Simulation summary

| crystal | space group | case | method | remark | result | observed |
|---|---|---|---|---|---|---|
| Pt4CuGa | No. 12 | (100)-oriented surface, 11.0 Å thin film | vdW-DF2 | doubtful: it includes the strain energy of another functional's geometry | surface energy 1.18 J m⁻² | - |
| Ag2Te3Mo3O16 | No. 5 | neutral native Ag interstitial, periodic cell with 24 atoms | LAK | - | theoretical widest band gap in the vicinity of the Fermi level 1.844 eV; theoretical HOMO-LUMO gap 0.000 eV | undoped Ag2Te3Mo3O16 (C2): band gap 2.85 eV |
| TlNbOF4 | No. 5 | (100)-oriented surface, 9.3 Å thin film | HISS | doubtful: it includes the strain energy of another functional's geometry | surface energy 0.09 J m⁻² | - |
| Ta4MoS3Se7 | No. 8 | I atom occupying a S lattice site (site 3 of 3), 1/9 substitution | rev-vdW-DF2 | - | electronic DOS in a window of about ±0.4 eV centered on the Fermi energy 0.533 states/eV per atom | - |